Simulation summary

WC run on H3GaNF3 (Aem2, No. 39), +2.25% biaxial strain in the (010) plane finished: E(ε) − E(0) = 2.174 meV atom⁻¹, average of the two in-plane principal stresses (tension taken as positive) = 1.671 GPa
r2SCAN+SOC run on Ce2Cu2O2TeS (Imma, No. 74) finished: net spin moment = 0.24 μ_B/atom
HSE06+D3 run on C10H4N4S4 (P21/c, No. 14), at 4 GPa finished: lattice constant a = 5.475 angstrom, unit cell dimension b = 5.621 angstrom, lattice parameter c = 16.07 angstrom, density ρ = 2.110 g/cm^3, average nearest-neighbour interatomic distance = 1.300 angstrom, minimum first-shell distance around C = 1.076 angstrom [experimental value: C10H4N4S4 (P21/c): a = 5.814, b = 5.81, c = 17.366 Å (single crystal, 291 K, single-crystal X-ray diffraction, on the paper's own axes)]
MS2 run on wurtzite AlN (P63mc), +1.5% shear strain between [1-100] and [11-20] finished: average electron effective mass = 0.30 m_e
GGA-PBEsol run on CdTiSO6 (P-31c, No. 163) finished: θD^el = 512.1 K
PET-MAD-S 1.6 (machine-learned potential) run on Mg2Si (Fm-3m, No. 225), +1.6% uniaxial strain along [111] finished: E(ε) − E(0) = 1.907 meV atom⁻¹, stress along the uniaxial loading direction (positive for tension) = 1.754 GPa
GGA-PBEsol run on alpha-SrAl2O4, -0.5% biaxial strain in the (100) plane finished: average electron effective mass = 0.41 m_e
LDA run on MnBSi (P21/m, No. 11) finished: density of states N(E) averaged over approximately EF ± 0.2 eV = 0.201 states/eV per atom
LDA run on KIn6 (Pm-3m, No. 221) finished: density of states N(E) averaged over approximately EF ± 0.2 eV = 0.426 states/eV per atom, single-crystal elastic constant C11 = 53.45 GPa, single-crystal elastic constant C12 = 7.56 GPa, single-crystal elastic constant C44 = -2.57 GPa
rMS-RPBEl run on Hf3CrN4 (R-3m, No. 166) finished: net spin moment = 0.24 μ_B/atom
r²SCAN run on MgGeO3 (Pbca, No. 61), -1.5% biaxial strain in the (001) plane (remark: without LO-TO splitting) finished: highest optical phonon frequency at Γ = 930 cm^-1 [experimental value: unstrained MgGeO3 (Pbca): highest zone-centre phonon 903 cm⁻¹ (powder, micro-Raman spectroscopy)]
r2SCAN+D3(BJ) run on C10H8N2 (P21/c, No. 14), +3% uniaxial strain along [001], other dimensions held finished: E(ε) − E(0) = 0.310 meV atom⁻¹, stress along the uniaxial loading direction (positive for tension) = 0.351 GPa
r2SCAN+SOC run on TaW2Mo13 (P4/mmm, No. 123) (remark: doubtful) finished: density of states N(E) averaged over approximately EF ± 0.4 eV = 0.531 states/eV per atom
r²SCAN run on YP (Cmcm) finished: density of states N(E) averaged over approximately EF ± 0.2 eV = 0.055 states/eV per atom
N12 run on Ag2HgSnSTe3 (Cc, No. 9) (remark: without LO-TO splitting) finished: highest optical phonon frequency at Γ = 288 cm^-1
r²SCAN run on TiP-type HfAs, +3% biaxial strain in the (0001) plane finished: lattice constant a = 3.901 angstrom, lattice parameter c = 12.33 angstrom, density ρ = 10.36 g/cm^3, average nearest-neighbour interatomic distance = 2.701 angstrom, minimum first-shell distance around As = 2.671 angstrom, distance from As to its farthest first-shell neighbor = 2.790 angstrom [experimental value: unstrained HfAs (P63/mmc): a = 3.765, c = 12.672 Å (powder X-ray diffraction)]
LDA run on TaTi2 (Cmmm) finished: density of states N(E) averaged over approximately EF ± 0.2 eV = 2.064 states/eV per atom
r2SCAN+D4 run on C16H11IO (P1, No. 1) finished: ΔHf = -0.08 eV atom⁻¹
GGA-PBEsol run on hexagonal RhB finished: density of states N(E) averaged over approximately EF ± 0.2 eV = 0.131 states/eV per atom
HSEsol run on NbRuCoAl (Pmmm, No. 47) finished: volume = 13.7 Å^3/atom
r2SCAN+D3(BJ) run on C20H10N4S2 (P-1, No. 2), at 2 GPa finished: lowest optical phonon frequency at Γ (imaginary shown as negative) = 26.80 cm^-1
HSE06+D3 run on AgSbS2 (Pnma) finished: strong-absorption edge at α = 10 × 10⁴ cm⁻¹ = 2.571 eV, spectral reflectance at 589 nm = 29.11 %, index of refraction n for 589 nm light = 3.344, extinction coefficient k at 589 nm = 0.003, index of refraction n for 193 nm light = 1.957, extinction coefficient k at 193 nm = 1.671
TASK run on scheelite ZrGeO4, +2.25% shear strain between [100] and [001] finished: theoretical direct gap Eg,dir = 5.467 eV
r2SCAN+D3(BJ) run on In4TeSeS2 (P1, No. 1), Cm order with 30% unlike pairs finished: volume = 29.6 Å^3/atom